DFT results

crystal  symmetry  case  theory  remark  magnetization M [Bohr magnetons per atom]  observed
BaSr2NiO4  C2/c  -  SOGGA11  -  0.2  -
FeCu3C6N6  P-31m  -  SCAN  -  0.1  -
Er2Ni2Al  Immm  -  HSE06  -  1.2  -
Co2Ni3Ag  P4/mmm  +1.5% (001) biaxial strain, out-of-plane dimension fixed  PBEsol  -  0.9  -
Mn2FeHf3Sb6  P-31m  -  PBEsol  -  0.6  -
RuAlO4  P21/c  -  LDA  -  0.1  -
Heusler FeCo2Ge  -  -  PBEsol+SOC  -  1.4  saturation moment per atom = 1.385 μB (full-Heusler)
PdMn7  Fm-3m  -  LDA  doubtful: the cells may be in different spin or electronic states, so their differences needn't come from the stated change  0.0  -